According to GGA-PBE, Hg2SSe (P-4m2) (-0.5% biaxial strain in the (001) plane) has a volume per atom of 28.8 Å³ per atom.
At the PET-OMat-S (machine-learned potential) level, alpha-ThSi2-type strontium disilicide (-3% (110) biaxial strain) shows a volume per atom of 22.1 Å³ per atom. Measurements on unstrained SrSi2 (I41/amd) find a volume of 22.63 Å³/atom (diffraction).
At the PET-MAD-S 1.6 (machine-learned potential) level, monoclinic GaIn$_5$N$_6$ (Cm) shows a volume per atom of 14.8 Å³ per atom.
According to SevenNet-0 (machine-learned potential), FeNiSi2 (P21) (+1% uniaxial strain along [100]) has a volume per atom of 11.3 Å³ per atom.